{"compound": "ZrSi3O8", "space_group": "No. 10", "method": "PBE", "harmonic mean of the directional hole effective masses [m_e]": 1.786, "G_VRH [GPa]": 152.3, "modulus of elasticity (Hill average) [GPa]": 379.1, "Poisson's ratio from the Hill-averaged bulk and shear moduli": 0.245, "longitudinal acoustic velocity (polycrystalline average) [km/s]": 9.951}
{"compound": "NbMo2CrN4", "space_group": "No. 10", "system": "+3% biaxial strain in the (100) plane", "method": "LDA", "electronic DOS in a window of about ±0.2 eV centered on the Fermi energy [states/eV per atom]": 0.563, "largest local magnetic moment (spin contribution) [Bohr magnetons]": 0.000}
{"compound": "Ga3NP2", "space_group": "No. 156", "method": "rSCAN", "volume [Å³ per atom]": 17.5}
{"compound": "NbWTi2O8", "space_group": "Cm", "method": "r2SCAN", "length of lattice vector a [Å]": 12.53, "lattice constant b [Å]": 3.848, "c lattice constant [Å]": 6.596, "volumetric mass density [g/cc]": 5.577, "average distance from each atom to its closest neighbor [Å]": 1.890, "conventional unit cell angle β [deg]": 110.5}
{"compound": "GaSi2", "space_group": "No. 164", "system": "on the lattice of GaAl2", "method": "PBEsol", "electronic DOS in a window of about ±0.2 eV centered on the Fermi energy [states/eV per atom]": 0.424}
{"compound": "HfWN2", "space_group": "No. 156", "method": "r2SCAN", "electronic DOS in a window of about ±0.2 eV centered on the Fermi energy [states/eV per atom]": 0.233, "Fermi velocity averaged over the Fermi surface [10⁵ m/s]": 2.287}
{"compound": "NdBi2O4Br", "space_group": "No. 123", "method": "PW91", "largest local magnetic moment (spin contribution) [Bohr magnetons]": 2.973}
{"compound": "TaMoIn6", "space_group": "P4/mmm", "system": "+1% biaxial strain in the (100) plane", "method": "PBE", "volume [Å³ per atom]": 21.2}
{"compound": "Sr2AlBiO6", "space_group": "No. 225", "system": "at 6 GPa", "method": "r2SCAN+D3(BJ)", "remark": "doubtful", "harmonic mean of the directional hole effective masses [m_e]": 0.973}
{"compound": "rock-salt GeS", "space_group": "No. 225", "method": "r2SCAN", "volume [Å³ per atom]": 19.5, "experiment": "GeS (Pnma): volume = 20.48 Å³/atom (diffraction)"}
{"compound": "CdBrI", "system": "2D slab, +0.8% biaxial strain in its plane", "method": "PBE", "calculated band-gap energy [eV]": 2.56}
{"compound": "phenacite-type Ge3N4", "system": "-1% biaxial strain in the (0001) plane", "method": "PBE", "electron band mass [m_e]": 0.24}
{"compound": "rock-salt CaS", "space_group": "No. 225", "system": "+1% uniaxial strain along [001]", "method": "PET-OMAD-S (machine-learned potential)", "elastic strain energy [meV atom⁻¹]": 0.843, "tension-positive uniaxial stress [GPa]": 1.190}
{"compound": "VFe2Sn", "space_group": "Fm-3m", "method": "r2SCAN", "remark": "not the ground state; doubtful", "volume [Å³ per atom]": 14.1, "experiment": "volume = 13.23 Å³/atom (diffraction)"}
{"compound": "TaSi3C4", "space_group": "No. 156", "system": "+0.8% uniaxial strain along [0001]", "method": "PBE", "electronic DOS in a window of about ±0.2 eV centered on the Fermi energy [states/eV per atom]": 0.362}
{"compound": "A15 Nb3Ga", "method": "PET-MAD-S 1.6 (machine-learned potential)", "heat of formation [eV atom⁻¹]": -0.25}
{"compound": "Co4HfZrSi4", "space_group": "No. 65", "method": "PET-OMat-S (machine-learned potential)", "bulk modulus [GPa]": 180}
{"compound": "hexagonal ZnTe", "space_group": "No. 186", "system": "-3% uniaxial strain along [0001]", "method": "bond-order (force field)", "volume [Å³ per atom]": 27.1, "experiment": "unstrained ZnTe (P63mc): volume = 27.59 Å³/atom (diffraction)"}
{"compound": "Ir2Cu3Al3", "space_group": "No. 187", "method": "PET-OMAD-S (machine-learned potential)", "C44 [GPa]": 22.35}
{"compound": "Sc2Ni2N3Br3", "space_group": "P-6m2", "system": "on the lattice of Sc2Ni2N3Cl3", "method": "PBE", "calculated band-gap energy [eV]": 0.00}
{"compound": "ZrPtSe4", "space_group": "No. 10", "method": "rVV10", "heat of formation [eV atom⁻¹]": -0.74}
{"compound": "Gd2Mo2O7", "space_group": "No. 227", "method": "PBEsol", "electronic DOS in a window of about ±0.4 eV centered on the Fermi energy [states/eV per atom]": 0.484, "spin polarisation near the Fermi level [%]": 17.00, "largest local magnetic moment (spin contribution) [Bohr magnetons]": 6.796, "experiment": "ordered moment = 5.7 μB (for Gd, 1.7 K, neutron powder diffraction)"}
{"compound": "Ta2Nb3C2N3", "space_group": "No. 38", "system": "+2.4% biaxial strain in the (001) plane", "method": "r2SCAN", "longest N bond length in the first coordination shell [Å]": 2.292, "strain perpendicular to the (001) plane [%]": -1.353}
{"compound": "Li2Ni3F8", "space_group": "No. 166", "method": "rev-vdW-DF2", "heat of formation [eV atom⁻¹]": -2.13}
{"compound": "Na3MgYSe4", "space_group": "No. 215", "method": "PET-OMat-S (machine-learned potential)", "longitudinal acoustic velocity (polycrystalline average) [km/s]": 3.829, "polycrystalline shear wave velocity [km/s]": 1.473, "θ_D from elastic constants [K]": 161.2}
{"compound": "CsCdBr3", "space_group": "No. 221", "system": "on the lattice of CsPbBr3", "method": "r2SCAN", "G_VRH [GPa]": 6.76, "modulus of elasticity (Hill average) [GPa]": 16.13, "C11 [GPa]": 15.13, "C12 [GPa]": 5.57, "C44 [GPa]": 8.53, "experiment": "unstrained CsCdBr3 (P63/mmc): shear modulus = 7.7 GPa (G66, approximate)"}
{"compound": "In2PSb", "space_group": "No. 156", "method": "revTPSS", "electronic DOS in a window of about ±0.2 eV centered on the Fermi energy [states/eV per atom]": 0.052}
{"compound": "LiGeNbO5", "space_group": "Pnma", "system": "-1.5% uniaxial strain along [100], other dimensions held", "method": "PBE", "calculated band-gap energy [eV]": 3.51}
{"compound": "Co2AuCu3Sn6", "space_group": "No. 149", "method": "MACE-MPA-0 (machine-learned potential)", "G_VRH [GPa]": 32.10, "modulus of elasticity (Hill average) [GPa]": 85.16, "C11 [GPa]": 121.0, "C12 [GPa]": 69.11, "C13 [GPa]": 52.29, "C33 [GPa]": 147.6}
{"compound": "InAl3Sb2As2", "space_group": "No. 5", "method": "PBEsol", "volume [Å³ per atom]": 27.0}
{"compound": "CoNiCu2", "space_group": "P4mm", "system": "-2.4% biaxial strain in the (001) plane", "method": "LDA", "net magnetization [Bohr magnetons per atom]": 0.45}
{"compound": "KTaO3", "space_group": "No. 221", "system": "started as P4/mbm", "method": "MACE-MPA-0 (machine-learned potential)", "remark": "doubtful", "relative energy vs. the Pnma polymorph [meV atom⁻¹]": -225.7}